* Rb2GeSe3 (C2/m), I substituting for Se (site 1 of 3), 5.56% I: PBEsol unit-cell parameter a 14.09 angstrom, cell parameter along the b axis 7.078 angstrom, unit cell dimension c 10.06 angstrom, mean distance between the dopant and the closest atom 2.963 angstrom, relative variation of the volume per atom 2.286 %
* antifluorite lithium sulphide, chlorine atom occupying a sulfur lattice site, 7.69% Cl: r2SCAN unit-cell parameter a 5.702 angstrom, mean distance between the dopant and its 8 nearest neighbours 2.628 angstrom, relative variation of the volume per atom 0.590 %
* In2TeSe (P63mc): r2SCAN+D3(BJ) unit-cell parameter a 4.172 angstrom, unit cell dimension c 17.42 angstrom, calculated density 5.517 g/cc, average nearest-neighbor distance ⟨d_NN⟩ 2.742 angstrom, mean interlayer distance 8.709 angstrom
* InBTeF4 (F-43m): PBE unit-cell parameter a 7.723 angstrom
* CdZn3Se4 (Pmm2), Br substituting for Se (next to 4 Zn), under +1.2% of biaxial strain in the (100) plane ({110} on the underlying cubic axes), 1 in 16: PBE unit-cell parameter a 4.137 angstrom, cell parameter along the b axis 8.386 angstrom, unit cell dimension c 5.931 angstrom, mean distance between the dopant and its 4 nearest neighbours 2.791 angstrom, relative variation of the volume per atom 1.494 %
* CoNiSi (F-43m, #216): PBE unit-cell parameter a 5.362 angstrom, calculated density 6.280 g/cc, average nearest-neighbor distance ⟨d_NN⟩ 2.322 angstrom, minimum nearest-neighbour distance 2.322 angstrom
* WSTe, two-dimensional crystal: PBE unit-cell parameter a 3.367 angstrom, out-of-plane distance between the outermost atoms 3.393 angstrom
* A15 Nb3Ir: PBEsol unit-cell parameter a 5.113 angstrom [experimental value: a = 5.135 Å (A15)]
* HfZr2TiN4 (R3m, #160): PBEsol unit-cell parameter a 3.155 angstrom, unit cell dimension c 30.85 angstrom
* aluminium oxide (R-3, #148): PBEsol unit-cell parameter a 4.832 angstrom, unit cell dimension c 13.49 angstrom, calculated density 3.724 g/cc, average nearest-neighbor distance ⟨d_NN⟩ 1.861 angstrom, minimum nearest-neighbour distance 1.845 angstrom [experimental value: Al2O3 (phase not stated): density 3.97 g/cm³ (298 K, fiber)]
* TaTi3Si4 (Pmmm, #47), scandium atom occupying a titanium lattice site (site 2 of 3), 1 in 12: r2SCAN unit-cell parameter a 3.620 angstrom, cell parameter along the b axis 4.391 angstrom, unit cell dimension c 7.542 angstrom, mean distance between the dopant and its 12 nearest neighbours 2.860 angstrom, relative variation of the volume per atom 1.431 %
* NbMo3As4 (Pm, #6), germanium atom occupying an arsenic lattice site (site 1 of 4), under -1% of biaxial strain in the (001) plane (on the ordered crystal's own axes), 1 in 16: PBEsol unit-cell parameter a 5.927 angstrom, cell parameter along the b axis 3.344 angstrom, unit cell dimension c 6.503 angstrom, mean distance between the dopant and its 8 nearest neighbours 2.683 angstrom, relative variation of the volume per atom 0.144 %
* Ge2SiN4 (Pm, #6): PBEsol unit-cell parameter a 7.907 angstrom, cell parameter along the b axis 3.024 angstrom, unit cell dimension c 7.913 angstrom, calculated density 4.647 g/cc, average nearest-neighbor distance ⟨d_NN⟩ 1.786 angstrom, β (conventional cell) 120.0 °
* Ruddlesden-Popper Ba2RuO4: PBEsol unit-cell parameter a 3.934 angstrom, unit cell dimension c 13.30 angstrom, calculated density 7.092 g/cc, average nearest-neighbor distance ⟨d_NN⟩ 2.189 angstrom, minimum nearest-neighbour distance 1.967 angstrom [experimental value: a = 3.99, c = 13.43 Å (K2NiF4 type, powder, synthesised at 65 kbar and 1200 C, x-ray diffraction)]
* Ge2PBr, two-dimensional crystal: PBE unit-cell parameter a 3.776 angstrom, cell parameter along the b axis 4.618 angstrom, out-of-plane distance between the outermost atoms 8.653 angstrom
* Sn2SeTe (R-3m, #166): PBEsol unit-cell parameter a 4.331 angstrom, unit cell dimension c 21.13 angstrom
* GaP (I-4m2), Sn substituting for Ga, under +2.4% of biaxial strain in the (001) plane, 6.25% Sn: PBE unit-cell parameter a 3.985 angstrom, unit cell dimension c 5.453 angstrom, mean distance between the dopant and its 4 nearest neighbours 2.569 angstrom, relative variation of the volume per atom 1.117 %
* Si5C4Ge (Cm, #8), boron atom occupying a silicon lattice site (site 3 of 5), 1 in 15: PBEsol unit-cell parameter a 10.72 angstrom, cell parameter along the b axis 3.113 angstrom, unit cell dimension c 7.983 angstrom, mean distance between the dopant and its 3 nearest neighbours 1.723 angstrom, relative variation of the volume per atom -2.367 %
* Sn2SSe (R-3m, #166), chlorine atom occupying a selenium lattice site, 25% Cl: PBEsol unit-cell parameter a 4.132 angstrom, unit cell dimension c 20.48 angstrom, mean distance between the dopant and its 6 nearest neighbours 3.023 angstrom, relative variation of the volume per atom 1.019 %
* Cd2SeTe (P3m1, #156), arsenic atom occupying a tellurium lattice site, 1 in 9: PBEsol unit-cell parameter a 4.410 angstrom, unit cell dimension c 7.299 angstrom, mean distance between the dopant and its 4 nearest neighbours 2.573 angstrom, relative variation of the volume per atom -1.401 %
* Li2ZnSnSe4 (I-4, #82), iron atom occupying a zinc lattice site, 1 in 4: PBE unit-cell parameter a 5.969 angstrom, unit cell dimension c 11.45 angstrom, mean distance between the dopant and its 4 nearest neighbours 2.425 angstrom, relative variation of the volume per atom -0.065 %
* CdPbO2 (P4mm, #99): r2SCAN+rVV10 unit-cell parameter a 4.210 angstrom, unit cell dimension c 11.87 angstrom, calculated density 8.323 g/cc, average nearest-neighbor distance ⟨d_NN⟩ 2.269 angstrom, mean Cd–neighbor distance (4 nearest neighbors) 2.193 angstrom
* Ga2TeSe (P3m1, #156): PBE+D3(BJ) unit-cell parameter a 3.938 angstrom, unit cell dimension c 16.16 angstrom
* SrPbHfTiO6 (I-4, #82): PBEsol unit-cell parameter a 5.620 angstrom, unit cell dimension c 8.072 angstrom
* IrPtGeSi (Pm, #6): PBE unit-cell parameter a 5.566 angstrom, cell parameter along the b axis 3.632 angstrom, unit cell dimension c 6.169 angstrom, β (conventional cell) 90.25 °
* CdCl2, Br substituting for Cl in a sheet, 1 in 24: r2SCAN unit-cell parameter a 3.856 angstrom, out-of-plane distance between the outermost atoms 3.125 angstrom, mean distance between the dopant and its 3 nearest neighbours 2.772 angstrom, relative change in area per atom 0.319 %
* barium diiodide (P-62m, #189), tellurium atom occupying an iodine lattice site (11-fold site), 16.7% Te: PBEsol unit-cell parameter a 9.199 angstrom, unit cell dimension c 4.941 angstrom, mean distance between the dopant and its 11 nearest neighbours 3.911 angstrom, relative variation of the volume per atom -0.583 %
* MoIr (P-6m2, #187): LDA unit-cell parameter a 2.744 angstrom, unit cell dimension c 4.419 angstrom, calculated density 16.61 g/cc, average nearest-neighbor distance ⟨d_NN⟩ 2.719 angstrom, minimum nearest-neighbour distance 2.719 angstrom
* rhombohedral LaGaO3 (R-3c): PBE unit-cell parameter a 5.599 angstrom, unit cell dimension c 13.46 angstrom, calculated density 6.995 g/cc, average nearest-neighbor distance ⟨d_NN⟩ 2.087 angstrom, mean Ga–neighbor distance (6 nearest neighbors) 2.005 angstrom [experimental value: a = 5.579, c = 13.54 Å (high-temperature, LaAlO3 type, high-temperature phase, hexagonal axes); LaGaO3 (perovskite, Pnma): density 7.208 g/cm³ (from unit-cell volume)]
* Ni2P (P-62m): PBEsol unit-cell parameter a 5.815 angstrom, unit cell dimension c 3.308 angstrom, calculated density 7.629 g/cc, average nearest-neighbor distance ⟨d_NN⟩ 2.236 angstrom, minimum nearest-neighbour distance 2.184 angstrom [experimental value: a = 5.85, c = 3.37 Å (Fe2P type), density 7.33 g/cm³ (300 K)]
* W2Mo (P-3m1, #164): PBEsol unit-cell parameter a 4.448 angstrom, unit cell dimension c 2.723 angstrom, calculated density 16.50 g/cc, average nearest-neighbor distance ⟨d_NN⟩ 2.722 angstrom, minimum nearest-neighbour distance 2.722 angstrom
* Li3In2 (R-3m): r2SCAN unit-cell parameter a 4.738 angstrom, unit cell dimension c 14.62 angstrom, calculated density 4.390 g/cc, average nearest-neighbor distance ⟨d_NN⟩ 2.852 angstrom, mean Li–neighbor distance (8 nearest neighbors) 2.902 angstrom [experimental value: a = 4.74, c = 14.7 Å (single crystal, single-crystal X-ray diffraction)]